Simulation summary

Formula & Symmetry & Case & Method & Remark & Result & expt. \\
\hline
PtPd₂Ga & P4/mmm & - & PET-OMat-S (machine-learned potential) & - & volume 15.1 Å³ per atom & - \\
Ca₆AlSnO₂ & Fm3̄m & - & DFT-PBEsol & - & volume 21.9 Å³ per atom & - \\
AuCuSb & F-43m & - & DFT (LDA) & - & density of states within about 0.2 eV of the Fermi level 0.321 states/eV per atom; mean Fermi velocity 9.757 10⁵ m/s & - \\
plutonium(III) iodide & P6₃/m & - & LDA+U & - & largest spin moment on one atom 5.239 μB & - \\
CuPt & Pmma & - & hybrid DFT (HSE06) & - & density of states within about 0.2 eV of the Fermi level 0.333 states/eV per atom; shear modulus (Hill average) 32.74 GPa; Young's modulus (Hill average) 92.95 GPa; Poisson's ratio (Hill average) 0.419; longitudinal speed of sound in a polycrystal 3.866 km/s; transverse speed of sound in a polycrystal 1.440 km/s & - \\
mercuric tungstate & I4₁/a & - & MACE-MPA-0 (machine-learned potential) & - & lowest optical phonon at the zone centre (negative if imaginary) 55.59 cm⁻¹ & - \\
Cs2PoI6 & Fm-3m & +3% biaxial strain in the (110) plane & optB88-vdW & - & volume 49.8 Å³ per atom & unstrained Cs2PoI6 (Fm-3m): volume = 45.52 Å³/atom (diffraction) \\
CISb & Pmmn & - & DD-r2SCANH & - & calculated band gap 3.11 eV & - \\
Cd₂LaInSi & I4mm & same cell size and shape as Mg₂LaInSi & M06-SX & - & density of states within about 0.2 eV of the Fermi level 0.406 states/eV per atom & - \\
In3GaTe4 & - & sheet, -0.75% uniaxial strain along a shortest lattice vector & HSE06@PBE & - & calculated band gap 1.99 eV & - \\
PbGe₉ & I4̄m2 & under biaxial strain of +1% in the (100) plane & MACE-MPA-0 (machine-learned potential) & - & energy relative to the unstrained cell 1.827 meV/atom; mean in-plane stress, positive in tension 1.152 GPa & - \\
Co₃AlCu₂ & Amm2 & - & DFT-PBEsol & - & density of states within about 0.2 eV of the Fermi level 1.069 states/eV per atom; spin polarisation near the Fermi level -66.12 %; largest spin moment on one atom 1.393 μB & - \\
ordered Sn₂NTe₀.₅Se₀.₅ & P6̄m2 & - & HSE12 & - & calculated band gap 0.00 eV & - \\
V₄CrMn₃ & P4/mmm & - & DFT (r2SCAN) & - & formation energy -0.10 eV per atom & - \\
TaSi₃C₄ & Amm2 & under an applied pressure of 3 GPa & hybrid DFT (HSE06) & - & calculated band gap 0.00 eV & - \\
Ta2Se5 & Pmmn & -2% biaxial strain in the (001) plane & r2SCAN+D3(BJ) & - & mean electron effective mass 0.39 electron masses & - \\
MgSc₅Mn₃Ni₃ & Imm2 & - & optPBE-vdW & - & net magnetic moment 0.51 μB per atom & - \\
Sc₂MnAuC & P4/mmm & - & HSE03 & not the ground state & calculated band gap 0.00 eV & - \\
Ag₁₂Ga₃Sn & P4/mmm & - & DFT-PBEsol & - & lowest optical phonon at the zone centre (negative if imaginary) 38.52 cm⁻¹ & - \\
InYO₂ & Cccm & - & MACE-MPA-0 (machine-learned potential) & without LO-TO splitting & highest zone-center phonon frequency 493 cm⁻¹ & - \\
Fe2ZnSi & P4/mmm & +3% uniaxial strain along [001] & TM & - & density of states within about 0.2 eV of the Fermi level 0.928 states/eV per atom; mean Fermi velocity 2.745 10⁵ m/s; spin polarisation near the Fermi level -69.50 %; largest spin moment on one atom 0.726 μB; energy relative to the unstrained cell 4.535 meV/atom; uniaxial stress, positive in tension 4.727 GPa & - \\
Li₂Y₂SiS₆ & Cc & - & r2SCAN+SOC & doubtful & hole mass (harmonic mean over directions) 1.329 m_e & - \\
TiVO4 & I-4m2 & +1.5% biaxial strain in the (001) plane & DFT (r2SCAN) & - & volume 11.2 Å³ per atom & - \\
Fe₅Mn₃ & I4/mmm & - & MACE-MPA-0 (machine-learned potential) & - & volume 11.2 Å³ per atom & - \\